Si4GeSn3 in R3 by MACE-MPA-0 (machine-learned potential) → bulk modulus 47 GPa
YZnNiGe2 in I-4m2 by LDA → computed band gap 0.0 eV
SnTe in R-3m, on the lattice of PtTe by rVV10 → lowest optical phonon at the zone centre (negative if imaginary) 117.3 cm⁻¹
AlGaInAs3 in Cm by GFN1-xTB (tight binding) → bulk modulus 60 GPa
Zn2Ga2Mg in I4/mmm by HSE06 → computed band gap 0.0 eV
SiGe3S6Se2 in P1 by optB88-vdW (remark: doubtful: it relaxed to a cell whose proportions differ from the given one's by over 8%) → computed band gap 1.2 eV
ZnBaOTe in P63mc by evGW0@r²SCAN → computed band gap 3.5 eV
WGe2 in P6222 by r2SCAN → density of states within about 0.2 eV of the Fermi level 0.244 states/eV per atom
ZnCuNiLa in R3m, lattice parameters set to YNiCuZn values by r2SCAN → density of states within about 0.2 eV of the Fermi level 0.625 states/eV per atom, mean Fermi velocity 4.393 10⁵ m/s, Drude plasma energy (mean over directions) 4.730 eV, Drude plasma energy (in the basal plane) 5.283 eV, Drude plasma energy (along c) 3.363 eV, resistivity times mean free path, ρλ (mean over directions) 11.82 10⁻¹⁶ Ω m²
Al2GaNiAg2Ti3 in Amm2 by HSE06 → computed band gap 0.0 eV
ZnAg2SiSe2S2 in C2 by HSE06 → volume 23 Å³/atom
ordered InP0.6As0.4 in I-4m2 by TASK → mean electron effective mass 0.08 m_e
Sn3GeTe4 in Pm by r²SCAN+rVV10 → lowest optical phonon at the zone centre (negative if imaginary) 22.07 cm⁻¹
ordered Mg0.5Zn0.5S0.75Te0.25 in Amm2 by PBEsol → bulk modulus 57 GPa
ordered Ge0.25Si0.75 in P2/m, -1% (010) biaxial strain by HSE06 → lowest optical phonon at the zone centre (negative if imaginary) 81.62 cm⁻¹
CuPdHf in I4mm by HSE06 → computed band gap 0.0 eV
ordered ZrNbAl0.75Ga0.25 in Amm2 by PET-MAD-S 1.6 (machine-learned potential) (remark: doubtful: the cell and its end members may not have kept one structure) → energy of mixing from ZrNbGa and ZrNbAl in the I4/mmm structure -1.509 meV/atom
GaWHfC in P-3m1 by AM05 → volume 14 Å³/atom
Ni4Mo in I4/m, -1.5% (001) biaxial strain by HISS → volume 11 Å³/atom; vs experiment: unstrained Ni4Mo (I4/m): volume = 11.66 Å³/atom (diffraction)
ZnCd2O3 in Cc by MACE-MPA-0 (machine-learned potential) → formation energy -1.3 eV/atom
In3Al2AsSb4 in R3m by PBEsol → bulk modulus 49 GPa
RuSc4Mg3 in P4/mmm by PBEsol → density of states within about 0.2 eV of the Fermi level 0.830 states/eV per atom, shear modulus (Hill average) 33.96 GPa, Young's modulus (Hill average) 85.99 GPa, elastic constant C11 134.3 GPa, elastic constant C12 25.58 GPa, elastic constant C13 48.45 GPa
Ca2ZnTe3 in P-3m1 by LDA (remark: without LO-TO splitting) → highest zone-center phonon frequency 236 cm-1
ScRhCuAl in F-43m by optB88-vdW → density of states within about 0.2 eV of the Fermi level 0.580 states/eV per atom, mean Fermi velocity 5.095 10⁵ m/s